With HSE06, we obtain for Ba3MgTa2O9 (barium magnesium tantalum oxide) (P-3m1, #164) (with r2SCAN cell and atomic positions) a calculated min. direct gap of 5.07 eV.
With r2SCAN0, we obtain for ICl (P21/c) a calculated min. direct gap of 3.94 eV.
With G0W0 from r2SCAN, we obtain for orthorhombic TaBiO4 (with r2SCAN cell and atomic positions) a calculated min. direct gap of 4.70 eV. Measurements on TaBiO4 (P-1) find a band gap of 3.06 eV (powder, UV-vis diffuse reflectance).
With HSE06, we obtain for Bi2I4O13 (P212121, #19) a calculated min. direct gap of 4.66 eV.
Calculations on pyrite-type RuSe2 (with r2SCAN cell and atomic positions) with HISS yield a calculated min. direct gap of 1.74 eV.
With HSE06, we obtain for CdP4 (cadmium phosphide) (P21/c, #14) a calculated min. direct gap of 1.23 eV. As measured, it has a band gap of 0.91 eV.
Calculations on BiO4I (Pca21, #29) (structure from r2SCAN with the rVV10 vdW correction) with GLLB-SC yield a calculated min. direct gap of 4.27 eV.
Calculations on Cs2PdSe8 (cesium palladium selenide) (I41/acd, #142) (structure from r2SCAN with the rVV10 vdW correction) with G0W0 from HSE06 yield a calculated min. direct gap of 2.56 eV.